compound & symmetry & case & experimental value & method & remark & result \\
\hline
cuprite (copper(I) oxide) & - & +1.5% uniaxial strain along [111] & unstrained Cu2O (Pn-3m): highest zone-centre phonon = 79 meV (Γ4- (Γ15-) mode) & PBE+U & without LO-TO splitting & highest zone-center phonon 593 cm-1 \\
hexagonal ordered In$_{0.5}$Ga$_{0.5}$Te & P$\bar{6}$m2, hexagonal & - & - & PBE+D3(BJ) & without LO-TO splitting & highest zone-center phonon 271 cm-1 \\
orthorhombic Ta$_{3}$Mn$_{3}$Sb$_{2}$ & Pmm2, orthorhombic & +2.4% biaxial strain in the (010) plane & - & vdW-DF-cx & - & theoretical band gap 0.00 eV \\
monoclinic BaSbCl & Cc, monoclinic & +1% uniaxial strain along [010] & - & DFT (PBEsol) & - & lowest optical phonon at the zone centre (negative if imaginary) 29.26 cm⁻¹ \\
rhombohedral cesium germanium tribromide & - & - & - & PBEsol+D3 & doubtful: this method may have relaxed the cell to another structure than the given one & theoretical band gap 0.28 eV \\
cubic Al$_{3}$Au & Pm$\bar{3}$m, cubic & - & - & DFT-LDA & - & volume 15.8 Å³/atom \\
orthorhombic ordered Sn$_{0.25}$Ge$_{0.125}$Si$_{0.625}$ & Cmm2, orthorhombic & - & - & r2SCAN meta-GGA & - & hole mass (harmonic mean over directions) 0.160 m_e \\
TaTiS$_{4}$ & - & freestanding sheet & - & RPBE & - & magnetic moment 0.12 μB/atom \\
rhombohedral Zr$_{2}$MnCoSe$_{2}$ & R3m, rhombohedral & -3% biaxial strain in the (0001) plane & - & DFT (PBE) & - & lattice constant a 4.035 Å; lattice constant c 20.90 Å; density 7.678 g/cm³; mean distance to the nearest neighbour 2.486 Å; shortest distance from Zr to its first shell of neighbours 2.507 Å; longest distance from Zr to its first shell of neighbours 2.875 Å \\
tetragonal Sr$_{2}$ZrNbO$_{6}$ & P4/mmm, tetragonal & - & - & SevenNet-0 (machine-learned potential) & - & elastic constant C44 53.46 GPa \\
HfZrO2 & P321 & - & - & DFT (PBE) & doubtful: it includes the strain energy of another functional's geometry & formation energy -2.64 eV/atom \\
orthorhombic Ag$_{5}$CuSn$_{2}$ & Pmm2, orthorhombic & +3% uniaxial strain along [100] & - & SevenNet-l3i5 (machine-learned potential) & - & volume 18.8 Å³/atom \\
trigonal Hf$_{2}$SnO$_{6}$ & P$\bar{3}$m1, trigonal & - & - & r2SCAN meta-GGA & - & volume 10.8 Å³/atom \\
monoclinic lithium zirconate & C2/c, monoclinic & +1.5% biaxial strain in the (001) plane & - & MACE-MPA-0+D3(BJ) (machine-learned potential) & - & volume 10.3 Å³/atom \\
tetragonal HfSnO$_{4}$ & P$\bar{4}$2$_{1}$m, tetragonal & - & - & DFT (PBE) & - & static dielectric constant 18.9 \\
TiFeTe4 & P2/m & - & - & rVV10 & - & lattice constant a 6.392 Å; lattice constant b 3.844 Å; lattice constant c 6.452 Å; density 6.434 g/cm³; mean distance to the nearest neighbour 2.686 Å; β of the conventional cell 90.74 ° \\
2H-gallium(II) sulfide & - & - & volume = 21.57 Å³/atom (diffraction) & PBE+D3(BJ) & - & volume 21.6 Å³/atom \\
trigonal ordered Mg$_{0.5}$Hg$_{0.5}$Se & P3m1, trigonal & -0.75% uniaxial strain along [1-100] & - & HSE06@PBE & - & theoretical band gap 1.10 eV \\
orthorhombic BiInO$_{3}$ (bismuth indate) & Pnma, orthorhombic & +2% biaxial strain in the (001) plane & - & DFT (PBE) & - & energy relative to the unstrained cell 6.588 meV/atom; mean in-plane stress, positive in tension 3.817 GPa \\
rhombohedral PbSn & R$\bar{3}$m, rhombohedral & -3% biaxial strain in the (10-10) plane & - & DFT-LDA & - & theoretical band gap 0.00 eV \\
monoclinic Li$_{2}$FeBO$_{4}$ & Pc, monoclinic & - & - & PBE+U & - & largest spin moment on one atom 4.220 μB \\
ReSTe & F-43m & - & volume = 21.19 Å³/atom (diffraction) & SevenNet-0 (machine-learned potential) & - & volume 22.8 Å³/atom \\
alpha-quartz silica & P3$_{2}$21, trigonal & - & band gap = 9.0 eV (quartz, approximate) & r2SCAN meta-GGA & - & theoretical band gap 6.39 eV \\
wurtzite GaN & P63mc & +2.4% biaxial strain in the (11-20) plane & unstrained GaN (hexagonal, P63mc): band gap = 3.4 eV & PBE0@PBE & - & theoretical smallest direct gap 3.101 eV \\
orthorhombic TiVSi$_{2}$ & Pmmm, orthorhombic & - & - & DFT (PBEsol) & - & volume 13.3 Å³/atom \\
spinel Sn3N4 & Fd-3m & - & - & GLLB-SC & doubtful & hole mass (harmonic mean over directions) 0.955 m_e \\
orthorhombic ordered Zr$_{0.5}$Ti$_{0.5}$H & Pmmm, orthorhombic & +3% uniaxial strain along [010] & - & DFT (PBEsol) & - & density of states within about 0.2 eV of the Fermi level 0.605 states/eV per atom; mean Fermi velocity 2.783 10⁵ m/s; energy relative to the unstrained cell 3.501 meV/atom; uniaxial stress, positive in tension 3.439 GPa \\
trigonal ordered MgS$_{0.875}$Se$_{0.125}$ & P3m1, trigonal & -0.5% uniaxial strain along [1-100] & - & HSE06@PBE & - & theoretical band gap 3.50 eV \\
macedonite (PTO) & - & +1% biaxial strain in the (001) plane & - & DFT-LDA & - & energy relative to the unstrained cell 1.726 meV/atom; mean in-plane stress, positive in tension 2.377 GPa \\
Heusler MgNi$_{2}$In & - & +1.5% biaxial strain in the (001) plane & - & MACE-MPA-0 (machine-learned potential) & - & volume 15.0 Å³/atom \\
orthorhombic Li$_{2}$NiGaF$_{7}$ & Ima2, orthorhombic & - & - & PBE+U & - & magnetic moment 0.00 μB/atom \\
trigonal TiNb$_{2}$N$_{3}$ & P$\bar{3}$m1, trigonal & - & - & MACE-MPA-0 (machine-learned potential) & without LO-TO splitting & highest zone-center phonon 531 cm-1 \\